Calculated properties

Task: estimate the DFT (r2SCAN) result for InSb2S4Cl (C2/m, no. 12).
Answer: enthalpy of formation -0.59 eV per atom

Q: What does BLYP give for o-terbium manganite?
A: The static dielectric constant ε0 is 24.2.
When it is measured, the static permittivity is 16.27 (single crystal, along a, 300 K, infrared reflectivity).